[EAM (force field)] Mo1 Ni2 Pt1 in No. 119: volume = 12.9 Å³/atom
[GGA-PBEsol] Ga1 Ge3 In4 Zn4 in No. 1: volume = 19.6 Å³/atom
[r²SCAN] Hf1 Mo1 Ni1 Ti1 in No. 216: volume = 15.6 Å³/atom
[GGA-PBEsol] Cd1 S4 Zn3 in No. 6: volume = 20.5 Å³/atom
[HSE] Pt1 Zn1 in No. 59: volume = 14.6 Å³/atom [observed: Pt1 Zn1 (P4/mmm): volume = 14.40 Å³/atom (diffraction)]
[r²SCAN+D3(BJ)] Ga4 S3 Se1 in No. 12: volume = 22.4 Å³/atom
[MACE-MPA-0 (machine-learned potential)] Cu2 Gd1 O8 Y3 in No. 38: volume = 12.8 Å³/atom
[r²SCAN+SOC] Au2 Ga2 Sb1 in No. 194: volume = 20.8 Å³/atom